How well do first-principles methods describe C3H10NBr (P21/m)?

Volume
- calculated, r2SCAN+rVV10: 8.92 Å³/atom
- lab: 9.35 Å³/atom (100 K, diffraction)